DFT-PBEsol run on TaSnSe2 (P63/mmc) finished: compression modulus = 69 GPa
rVV10 run on Se2V (No. 187), freestanding sheet, N = 4 layers finished: work function = 5.45 eV; vs experiment: Se2V (P-3m1): work function = 5 eV (film, 1 layer, 300 K, synchrotron photoemission)
r2SCAN+SOC run on CuMo4NbPt2 (No. 115), neutral niobium antisite on the platinum site, supercell of 32 atoms finished: DOS within ~0.4 eV of EF = 0.714 states/eV per atom
DFT-PBEsol run on alpha-OTi finished: average volume per atom = 10.5 Å³ per atom; vs experiment: volume = 10.80 Å³/atom (diffraction)
DFT (r2SCAN) run on Sr4CaB3N6 (Im-3m), O substituting for N, 1 in 12 finished: DOS within ~0.4 eV of EF = 0.134 states/eV per atom
MACE-MPA-0 (machine-learned potential) run on GeLi9Si2 (No. 71) finished: ΔEf = -0.24 eV per atom
PET-OMat-S (machine-learned potential) run on rock salt PbTe (No. 225), zinc at the lead position, 1/16 substitution finished: substitution energy E_sub = 0.42 eV
PET-OMat-S (machine-learned potential) run on Fe2Nd2O3Se2 (No. 139) finished: average volume per atom = 17.6 Å³ per atom
DFT (r2SCAN) run on (010)-oriented CdSbTl surface (No. 62), 9.9 Å slab finished: average nearest-neighbor distance = 2.964 Å, height difference between the highest and lowest nuclei in the film = 7.633 Å, minimum interatomic distance = 2.788 Å
MACE-MPA-0 (machine-learned potential) run on (11-20)-oriented O3Ru surface (No. 182), 4.7 Å slab finished: surface energy = -0.01 J m⁻²
EV93 run on PtAgCu2 (P4/mmm), Ni substituting for Ag, 1 in 8 finished: DOS within ~0.4 eV of EF = 0.482 states/eV per atom
hybrid DFT (HSE06) run on AuCs2F6Na (No. 139), oxygen at the fluorine position (6-fold site), 1/18 substitution (remark: doubtful) finished: calculated largest Eg near the Fermi energy = 2.790 eV
hybrid DFT (HSE06) run on CrIrNi, slab model of the (010) surface, ca. 8 Å thick, in the ordered crystal's own setting finished: DOS within ~0.2 eV of EF = 0.563 states/eV per atom
r2SCAN+SOC run on N6Nb3Ta2V (No. 187), tin at the niobium position (site 2 of 2), 1/12 substitution finished: DOS within ~0.4 eV of EF = 0.267 states/eV per atom
DFT-PBEsol run on Sr3TaGa2O9 (P-3m1), neutral Ga vacancy, 30-atom cell, from the pure elements finished: E_f = 9.99 eV
hybrid DFT (HSE06) run on double perovskite GeLa2MgO6, tantalum at the magnesium position, 1/4 substitution finished: substitution energy E_sub = 4.77 eV
hybrid DFT (HSE06) run on Fe8Zn (No. 139), neutral zinc antisite on the iron site (14-fold site), in the zinc-rich limit, using a cell of 27 atoms (remark: doubtful: it includes the strain energy of another functional's geometry) finished: E_f = 0.34 eV
MS-PBEl run on HfWSi (Pnma) finished: DOS within ~0.4 eV of EF = 0.390 states/eV per atom
rVV10 run on AgCNO (No. 11) finished: calculated band-gap energy = 2.81 eV
DFT (r2SCAN) run on Fe13Ge3 (No. 221), platinum at the iron position (site 1 of 4), 1/26 substitution finished: DOS within ~0.4 eV of EF = 0.729 states/eV per atom, spin polarisation in the vicinity of the Fermi level = -47.83 %, total magnetization of the cell = 60.6 Bohr magnetons, largest single-site spin moment (m_max) = 2.699 Bohr magnetons
DFT (r2SCAN) run on Mo2Ru5 (R-3m), (11-20) surface, 6.7 Å film finished: work function = 4.34 eV
vdW-DF-C09 run on Ta2MoCo (P4/mmm), (110) surface, 8.9 Å film finished: work function = 4.33 eV
r2SCAN+SOC run on In2Pt9Zn (No. 123), neutral indium antisite on the platinum site (site 3 of 4), supercell of 24 atoms finished: DOS within ~0.4 eV of EF = 0.558 states/eV per atom
DFT-PBEsol run on Ru2Co5Cu5 (P3m1), Ni substituting for Cu (site 3 of 5), 6.67% Ni finished: DOS within ~0.4 eV of EF = 0.901 states/eV per atom, spin polarisation in the vicinity of the Fermi level = -19.20 %, total magnetization of the cell = 20.79 Bohr magnetons, largest single-site spin moment (m_max) = 1.677 Bohr magnetons
DFT-PBEsol run on (101)-oriented Al5IrRh4 surface (No. 123), 11.7 Å slab finished: work function = 4.04 eV
DFT-PBEsol run on Au2In2Sn3 (No. 107), mercury at the indium position (12-fold site), 1/10 substitution finished: cell length a = 3.272 Å, unit-cell edge length c = 30.05 Å, avg. dopant–NN distance (12 neighbors) = 3.351 Å, ΔV/V (per-atom volumes) = -0.436 %
DFT (LDA) run on orthorhombic perovskite AlO3Sc, selenium at the oxygen position (site 2 of 2), 1/24 substitution (remark: doubtful: it includes the strain energy of another functional's geometry) finished: substitution energy E_sub = 8.01 eV
HSEsol run on Ag4In (R-3m), (10-11) surface, 7.7 Å film finished: calculated band-gap energy = 0.00 eV
DFT (r2SCAN) run on Nb2ZnAl3 (P63/mmc) finished: average volume per atom = 15.4 Å³ per atom
DFT (r2SCAN) run on ordered CuAlSe0.5Te1.5 (No. 5) finished: cell length a = 13.12 Å, unit cell dimension b = 5.931 Å, unit-cell edge length c = 5.934 Å, conventional unit-cell parameter β = 116.4 °
DFT (LDA) run on Cu4GaLa2Zn3 (No. 115), neutral gallium self-interstitial, supercell of 30 atoms finished: DOS within ~0.4 eV of EF = 0.550 states/eV per atom
DFT (r2SCAN) run on AgCu8Pt3 (No. 12) finished: minimum interatomic distance = 2.556 Å